Within PET-OMAD-S (machine-learned potential), Zr₃AlS (space group No. 63) (remark: doubtful: it relaxed to a cell whose proportions differ from the given one's by over 8%) is found to have a V/N of 19.6 Å^3/atom.
GeAs4STe6 (space group P-3m1) was studied in DFT (LDA), where its conduction-band effective mass equals 0.15 m₀.
Within SOGGA, Fe3Ni (space group Immm) (at 4 GPa) is found to have a V/N of 10.8 Å^3/atom.
Within DFT-r2SCAN, Ta₃W₂Ni (space group No. 65) is found to have a near-Fermi-level density of states (DOS, window half-width ≈ 0.2 eV) of 0.848 states/eV per atom.
Rh₄Zn₃Sn (space group No. 139) was studied in SCAN+rVV10, where its near-Fermi-level density of states (DOS, window half-width ≈ 0.2 eV) equals 0.286 states/eV per atom.
Within r2SCAN+D3(BJ), C₄H₆N₂Te₄ (space group No. 2) (under an applied pressure of 1 GPa) is found to have a conduction-band effective mass of 1.07 m₀.
Within PBEsol+DMFT, RhPtNiGa (space group No. 216) ((110) biaxial strain, ε = +1.5%) is found to have a max. long-lived d moment (PM state) of 0.661 μ_B, a maximum instantaneous local moment of a d shell of 1.181 μ_B and a QP mass enhancement of 2.242.
CsLuCdSe3 (space group Cmcm) was studied in SCAN, where its mh* (harmonic average over directions) equals 0.507 m₀.
Within MS-PBEl, MgSn₂I₆ (space group No. 12) (remark: doubtful: it includes the strain energy of another functional's geometry) is found to have an E_form of -0.69 eV atom⁻¹.
Na₂MnSnS₄ (space group No. 82) (lattice fixed to that of Na₂MnSnSe₄) was studied in DFT (LDA), where its net magnetic moment μ equals 0.00 Bohr magnetons per atom.
Within DFT-PBEsol, K₂SrPbI₆ (space group No. 225) (remark: doubtful) is found to have a mh* (harmonic average over directions) of 0.801 m₀.
cubic Hf₃N₄ (under uniaxial strain of -2.4% in the [111] direction) was studied in DFT-HSE06, where its V/N equals 10.6 Å^3/atom. In experiments on unstrained Hf3N4 (I-43d), the volume is 10.75 Å³/atom (diffraction).
Within EAM (force field), Fe₃CoPt₂Ni₂ (space group No. 47) (under uniaxial strain of -0.75% in the [100] direction) is found to have a V/N of 11.7 Å^3/atom.
Within MACE-MPA-0 (machine-learned potential), ScGeIO₆ (space group No. 149) (remark: without LO-TO splitting) is found to have an ω_max(Γ) of 601 cm⁻¹.
Within DFT-r2SCAN, Zr₃Ni₄Si₃Ge (space group No. 44) ((001) biaxial strain, ε = -1%) is found to have a longest Ge bond length in the first coordination shell of 2.810 Å and a perpendicular strain ε⊥ along the (001) normal of 0.700 %.
Hg2GeTe4 (space group I-4) (-1% biaxial strain in the (100) plane) was studied in GAM, where its elastic strain energy equals 0.807 meV per atom and its average in-plane normal stress (+ tensile, − compressive) equals -0.297 GPa.
In₅N₃As₂ (space group No. 139) (under an applied pressure of 3 GPa) was studied in DFT-PBEsol, where its near-Fermi-level density of states (DOS, window half-width ≈ 0.2 eV) equals 0.382 states/eV per atom.
Bi₂Sb₄O₈BrCl (space group No. 139) (lattice fixed to that of In₂Sb₄O₈BrCl) was studied in DFT-PBEsol, where its bulk elastic modulus equals 115 GPa.
full-Heusler CrCo₂Ge ((110) biaxial strain, ε = -3%) was studied in DFT-PBEsol, where its orbital moment m_orb of the most strongly magnetic element equals -0.007 μ_B and its average in-plane normal stress (+ tensile, − compressive) equals -15.36 GPa.
α-B₂O₃ (space group No. 152) was studied in r2SCAN+rVV10, where its E_form equals -2.61 eV atom⁻¹. As measured, it has a formation enthalpy of -1272.8 kJ/mol (α (hexagonal), single crystal).
Within PET-MAD-S 1.6+D3(BJ) (machine-learned potential), Li₃VO₄ (space group No. 13) (under uniaxial strain of -3% in the [010] direction) is found to have an elastic strain energy of 4.218 meV per atom and a uniaxial tensile stress (negative in compression) of -5.792 GPa.
Within PET-MAD-S 1.6 (machine-learned potential), Cd5S2SeTe2 (space group R-3m) is found to have an E_form of -0.56 eV atom⁻¹.
Within vdW-DF2, cubic SrVO3 (space group Pm-3m) (+2.25% shear strain between [110] and [001]) is found to have a net magnetic moment μ of 0.16 Bohr magnetons per atom.
RbSc5Te4Se4 (space group Cm) (+3.6% biaxial strain in the (001) plane, other dimensions held) was studied in DFT-r2SCAN, where its average nearest-neighbor distance ⟨dNN⟩ equals 2.857 Å, its shortest Rb nearest-neighbour distance equals 3.782 Å and its longest Rb bond length in the first coordination shell equals 4.615 Å.